compound; symmetry; case; theory; remark; result; experimental value
orthorhombic GeS; Pmma; -; rev-vdW-DF2; -; "R at 589 nm 20.45 %; 589 nm refractive index 2.618; extinction coefficient at 589 nm 0.270; 193 nm refractive index 1.508; extinction coefficient at 193 nm 2.445"; GeS (Pnma): refractive index 3.267 (at 589 nm)
CdZnTe2; Amm2; -; GGA-PBEsol; -; "R at 589 nm 41.48 %; 589 nm refractive index 4.253; extinction coefficient at 589 nm 1.215; 193 nm refractive index 1.308; extinction coefficient at 193 nm 2.256"; -
monoclinic Hf2V6SiGe3; C2; -; r2SCAN+rVV10; -; "R at 589 nm 54.86 %; 589 nm refractive index 3.308; 193 nm refractive index 1.966; extinction coefficient at 193 nm 2.287"; -
Ru2CoNiAl4; P4/mmm; -; OFR2; -; "R at 589 nm 46.01 %; 589 nm refractive index 2.292; extinction coefficient at 589 nm 2.479; 193 nm refractive index 2.422; extinction coefficient at 193 nm 1.755"; -
T′-La2CuO4; -; -; GGA-PBEsol; -; "R at 589 nm 9.866 %; 589 nm refractive index 1.875; extinction coefficient at 589 nm 0.236; 193 nm refractive index 2.336; extinction coefficient at 193 nm 1.165"; -
MgTaOs2; P4/mmm; -; optPBE-vdW; -; "R at 589 nm 53.55 %; 589 nm refractive index 4.845; extinction coefficient at 589 nm 2.750; 193 nm refractive index 1.388; extinction coefficient at 193 nm 2.560"; -
trigonal RbCuInF6; P312; -; GGA-PBEsol; -; "R at 589 nm 4.535 %; 589 nm refractive index 1.541; extinction coefficient at 589 nm 0.000; 193 nm refractive index 1.669; extinction coefficient at 193 nm 0.231"; -
monoclinic Sb3Al5PAs7; Pm; -; GGA-PBEsol; -; "R at 589 nm 45.59 %; 589 nm refractive index 3.869; extinction coefficient at 589 nm 2.176; 193 nm refractive index 1.011; extinction coefficient at 193 nm 2.358"; -
orthorhombic MgCd3Se2Te2; Cmmm; -; r²SCAN; -; "R at 589 nm 34.14 %; 589 nm refractive index 3.785; 193 nm refractive index 1.337; extinction coefficient at 193 nm 1.857"; -
monoclinic Sr2Mo3O8; C2/m; same cell size and shape as Sr2Ti3O8; GGA-PBEsol; doubtful: a control may not isolate what it is meant to, or may not be quite as described; "R at 589 nm 8.581 %; 589 nm refractive index 1.724; extinction coefficient at 589 nm 0.350; 193 nm refractive index 2.213; extinction coefficient at 193 nm 0.929"; -
Mn4GaC2As; P-6m2; at 1.5 GPa; GGA-PBEsol; -; "R at 589 nm 51.73 %; 589 nm refractive index 3.663; extinction coefficient at 589 nm 2.934; 193 nm refractive index 1.494; extinction coefficient at 193 nm 2.708"; -
chalcopyrite CdSnAs2; -; -; WC; -; "R at 589 nm 38.39 %; 589 nm refractive index 3.375; extinction coefficient at 589 nm 1.665; 193 nm refractive index 1.051; extinction coefficient at 193 nm 2.308"; refractive index 3.7 (experimental value quoted from a compilation)
monoclinic In3GaAs3Sb; Cm; -; r²SCAN; -; "R at 589 nm 38.73 %; 589 nm refractive index 3.768; extinction coefficient at 589 nm 1.366; 193 nm refractive index 1.045; extinction coefficient at 193 nm 2.354"; -
rhombohedral Ag3CuBr8; R-3m; at p = 2 GPa; r²SCAN; -; "R at 589 nm 33.52 %; 589 nm refractive index 1.110; extinction coefficient at 589 nm 1.492; 193 nm refractive index 2.193; extinction coefficient at 193 nm 0.652"; -
orthorhombic TiTe2; Cmce; -; r2SCAN+rVV10; -; "R at 589 nm 31.67 %; 589 nm refractive index 2.904; extinction coefficient at 589 nm 1.326; 193 nm refractive index 1.715; extinction coefficient at 193 nm 0.904"; -
tetragonal Hf2RhAu3; P4mm; -; DFT-LDA; -; "R at 589 nm 45.24 %; 589 nm refractive index 4.114; extinction coefficient at 589 nm 1.974; 193 nm refractive index 1.490; extinction coefficient at 193 nm 2.432"; -
tetragonal Pb3HgTe4; P4/mmm; at p = 8 GPa; GGA-PBEsol; -; "R at 589 nm 69.17 %; extinction coefficient at 589 nm 5.197; 193 nm refractive index 1.348; extinction coefficient at 193 nm 1.889"; -
monoclinic HfZrTiWS8; P2/m; -; rev-vdW-DF2; -; "R at 589 nm 36.67 %; 589 nm refractive index 2.411; extinction coefficient at 589 nm 1.896; 193 nm refractive index 1.946; extinction coefficient at 193 nm 1.921"; -
B2 TiRu; Pm-3m; uniaxial ε_[111] = -1.5%, ε_⊥ = 0; TPSS; -; "R at 589 nm 60.50 %; 589 nm refractive index 5.633; extinction coefficient at 589 nm 3.612; 193 nm refractive index 0.847; extinction coefficient at 193 nm 2.825"; -
tetragonal Pd4NiAgSn2; P4/nmm; -; r²SCAN; -; "R at 589 nm 53.74 %; 589 nm refractive index 1.928; extinction coefficient at 589 nm 2.846; 193 nm refractive index 1.618; extinction coefficient at 193 nm 1.710"; -
hexagonal VGaO3; P63/mmc; -; v2-sregTM; -; "R at 589 nm 14.17 %; 589 nm refractive index 2.188; extinction coefficient at 589 nm 0.185; 193 nm refractive index 2.421; extinction coefficient at 193 nm 1.291"; -
cubic TaIr; Pm-3m; -; OFR2; -; "R at 589 nm 52.34 %; 589 nm refractive index 1.239; extinction coefficient at 589 nm 2.320; 193 nm refractive index 1.585; extinction coefficient at 193 nm 3.034"; -
cubic Li9NO3; Pm-3m; -; HSE06+BSE; -; "R at 589 nm 10.83 %; 589 nm refractive index 1.981"; -
tetragonal Ti2NbMn3; P4/mmm; -1.5% uniaxial strain parallel to [001]; r²SCAN; -; "R at 589 nm 56.95 %; 589 nm refractive index 5.073; extinction coefficient at 589 nm 3.203; 193 nm refractive index 0.744; extinction coefficient at 193 nm 2.689"; -